Computed values

crystal	symmetry	method	remark	volume [Å³/atom]	experiment
TiV4Mo	Cmmm	PET-OMat-S (machine-learned potential)	-	14.4	-
triclinic Ag₄Ga₄Se₇S	P1	r²SCAN	-	24.5	-
orthorhombic IrCo₄Al₅	Cmmm	r²SCAN+rVV10	-	11.7	-
monoclinic V₈CrW₃	C2/m	r²SCAN	-	13.8	-
CsLu2Br7	Cmmm	mBEEF	-	35.1	-
hexagonal ZrFe₆Ge₆	P6/mmm	GGA-PBEsol	not the ground state	13.0	volume 13.59 Å³/atom (diffraction)
monoclinic Fe₂Pd₄Ni₅	C2/m	EAM (force field)	-	12.6	-
trigonal Mg₂CdHf₃N₆	P31m	GGA-PBEsol	-	12.7	-